Computed values

TiNb3Al2C2 in P3m1, biaxial ε_∥ = +2.4%, (0001) plane by DFT (PBEsol) => volume 15 Å³ per atom
SnGe9 in Imm2 by GFN1-xTB (tight binding) => volume 25 Å³ per atom
Ba4ScSbTa2O12 in P4/mmm, -2% uniaxial strain along [110] by SevenNet-0 (machine-learned potential) => volume 15 Å³ per atom
RhAl5 in Amm2, +1.5% uniaxial strain along [010] by MACE-MPA-0 (machine-learned potential) => volume 15 Å³ per atom
WRe7 in Pmmm, +1.5% uniaxial deformation along [100] by DFT (PBEsol) => volume 15 Å³ per atom
4H-SnS2 in P63mc by r²SCAN+rVV10 => volume 23 Å³ per atom
ordered Zr0.25Ti0.75O2 in P2/m, biaxial ε_∥ = -3%, (010) plane by GFN1-xTB (tight binding) => volume 9 Å³ per atom
high-temperature tetragonal lanthanum cuprate, +2% uniaxial deformation along [001] by PET-MAD-S 1.6 (machine-learned potential) => volume 13 Å³ per atom [lab value: unstrained La2CuO4 (Cmce): volume = 13.58 Å³/atom (diffraction)]
Ta5P6 in P63/mcm, +2% uniaxial deformation along [11-20] by PET-OMat-S (machine-learned potential) => volume 17 Å³ per atom
In3AlSbAs3 in P3m1 by CHGNet 0.3.0 (machine-learned potential) => volume 29 Å³ per atom
zinc-blende cadmium selenide, +1.5% uniaxial deformation along [001] by vdW-DF-C09 => volume 29 Å³ per atom [lab value: unstrained CdSe (P63mc): volume = 28.05 Å³/atom (diffraction)]
GeSiCSn in P3m1 by PET-OMat-S (machine-learned potential) => volume 18 Å³ per atom
Au2O2Se in I4/mmm by DFT-LDA => volume 14 Å³ per atom
Heusler LaAg2In by DFT (PBE) => volume 24 Å³ per atom [lab value: volume = 22.90 Å³/atom (diffraction)]
AlBNSb in P-6m2 by PET-MAD-S 1.6+D3(BJ) (machine-learned potential) => volume 17 Å³ per atom
Zr2CoNiSi4 in Pm by DFT (PBEsol) => volume 15 Å³ per atom